Calculated properties

Calculations on the (001) surface of Na3PS4 (I-43m) (13.8 Å film) with PBE+D3(BJ) yield a VBM depth below vacuum of 5.8 eV.

Calculations on the (001) surface of CdSnO3 (C2/m) (7.0 Å film) with HSE06@PBE yield a computed E$_{gap}$ of 2.6 eV. In experiments on bulk CdSnO3 (Pnma), the band gap is 3.0 eV (powder).

With PW91, we obtain for a (11-20)-oriented hexagonal NbTiN$_2$ surface (P-6m2, No. 187) (5.9 Å slab) a N(E) within ~0.2 eV of E$_F$ of 0.629 states/eV per atom.

Calculations on As$_{Si}$ (4-fold site) in rhombohedral NiCoSi$_4$ (R-3m, No. 166) (1/16 substitution) with DFT-PBEsol yield a substitution energy of 1.0 eV.